- Ca2MgCr2O7 in Cmc2_1, no. 36: PBE+U volume 11.2 Å³/atom
- Ta2O5 in Cmmm, started as Cmmm: WC volume 13.8 Å³/atom; vs experiment: Ta2O5 (Pmmm): volume 12.73 Å³/atom (diffraction)
- Sr2LaNbO6 in Amm2, no. 38: LDA calculated smallest direct gap 1.804 eV
- BaPbHf2O6 in P4/mmm, +4.5% shear strain between [110] and [001]: PBEsol mean distance to the nearest neighbour 2.221 Å, shortest distance from Hf to its first shell of neighbours 2.046 Å, longest distance from Hf to its first shell of neighbours 2.080 Å
- Ru3Ni in P-6m2, no. 187, +2% equibiaxial strain in (0001): PBEsol volume 13.1 Å³/atom
- Sr3NiVO7 in I4mm, no. 107: PBE+U energy of formation -2.56 eV/atom
- ZrSnGe2O8 in Cmmm, no. 65: SevenNet-0 (machine-learned potential) volume 11.3 Å³/atom
- trigonal Se: PBE+D3(BJ) (remark: doubtful: it relaxed to a cell whose proportions differ from the given one's by over 8%) hole mass (harmonic mean over directions) 0.233 m_e; vs experiment: hole mass 1.4 m_e (trigonal, density-of-states)
- ordered Si0.5Ge0.5 in Pm, no. 6: Tersoff (force field) elastic Debye temperature 449.8 K
- GeSnC in P3m1, no. 156: r2SCAN+rVV10 density of states within about 0.2 eV of the Fermi level 0.349 states/eV per atom
- NaScTi2O6 in P4/mmm: PBEsol (remark: doubtful) hole mass (harmonic mean over directions) 1.139 m_e
- TaSiC2 in R3m, no. 160: PBEsol volume 12.2 Å³/atom